First-principles data

At the r2SCAN+D3(BJ) level, ordered MoSe1.5Te0.5 (space group Imm2) (-1.5% isotropic strain within the (010) plane) shows a calculated band gap of 0.94 eV. Experiment gives MoSe1.5Te0.5 (alloy, P63/mmc) an optical gap of 1.42 eV (1 layer, photoluminescence peak).

At the PET-MAD-S 1.6 (machine-learned potential) level, ordered Mg0.25Cd0.25Hg0.5Se (space group Pmm2) shows a lowest optical phonon at the zone centre (negative if imaginary) of 21.26 cm⁻¹.

According to DFT (PBEsol), FeV (space group Pm-3m) (with the lattice vectors of VRu) (remark: doubtful) has an elastic constant C12 of 54.62 GPa, an elastic constant C44 of 55.44 GPa and a largest spin moment on one atom of 1.600 μB. In experiments on unstrained FeV (Pm-3m), the ordered moment is 0.9 μB (for Fe, ordered alloy, sublattice average, slight atomic disorder, neutron diffraction).

At the DFT (PBEsol) level, FePt2Ni (space group P2/m) (on the lattice of FeCo2Ni) shows a density of states within about 0.2 eV of the Fermi level of 0.996 states/eV per atom, a mean Fermi velocity of 3.733 10⁵ m/s, a spin polarisation near the Fermi level of -25.43 %, a largest spin moment on one atom of 2.321 μB, a Drude plasma energy (mean over directions) of 7.675 eV and a resistivity times mean free path, ρλ (mean over directions) of 5.077 10⁻¹⁶ Ω m².

According to hybrid DFT (HSE06), CeC3O6H3 (space group R3m) has a net moment of 0.08 μB/atom.

At the DFT (LDA) level, AsFPb2 (space group Pmmn) shows a calculated band gap of 0.00 eV.

According to DFT (PBEsol), B4CoPd3 (space group Pm) has a density of states within about 0.2 eV of the Fermi level of 0.425 states/eV per atom.

At the hybrid DFT (HSE06) level, CrO3 (space group Ama2) (-1.5% [001] uniaxial strain) (remark: doubtful: the step to a band edge, which was taken from another method's bands, may not hold here) shows a calculated band gap of 3.23 eV. In experiments on unstrained CrO3 (Ama2), the optical gap is 2.0 eV.

At the DFT (r2SCAN) level, Ga4S3Te3 (space group Immm) (at 4 GPa) shows a volume of 21.0 Å³/atom.

According to DFT (PBE), MgS (space group P63mc) has a lowest optical phonon at the zone centre (negative if imaginary) of 45.97 cm⁻¹, a mean electronic relative permittivity of 4.039, a long-wavelength refractive index (mean over directions) of 2.010 and a birefringence (extraordinary less ordinary index) of 0.008. As measured, MgS (halite structure, Fm-3m) has a refractive index of 2.27 (at 589 nm). As measured, MgS (rock salt, Fm-3m) has an electronic permittivity of 5.1.

According to SCC-DFTB (tight binding), hcp Ag (space group P63/mmc) (-1% isotropic strain within the (0001) plane) (remark: without LO-TO splitting) has a top optical phonon of 108 cm-1.

According to Tersoff (force field), ordered Si0.5Ge0.5 (space group C2/m) (under biaxial strain of +1.5% in the (100) plane, other dimensions fixed) has an energy relative to the unstrained cell of 6.190 meV/atom and a mean in-plane stress, positive in tension of 3.003 GPa.

According to DFT (PBE), AlBiFe2O6 (space group R3) has a volume of 11.3 Å³/atom.

At the PET-OMat-S (machine-learned potential) level, Co2Ge6Mn3Pt (space group Cmmm) shows a shear modulus (Hill average) of 74.26 GPa, a Young's modulus (Hill average) of 190.6 GPa, a Poisson's ratio (Hill average) of 0.283, a longitudinal speed of sound in a polycrystal of 5.441 km/s, a transverse speed of sound in a polycrystal of 2.993 km/s and an elastic Debye temperature of 400.5 K.

According to DFT (PBEsol), ordered KCl0.5Br0.5 (space group R-3m) has a volume of 32.4 Å³/atom.

According to PBE+D3(BJ), PtS6Se2Sn3 (space group Cm) (at a pressure of 3 GPa) has a volume of 20.5 Å³/atom.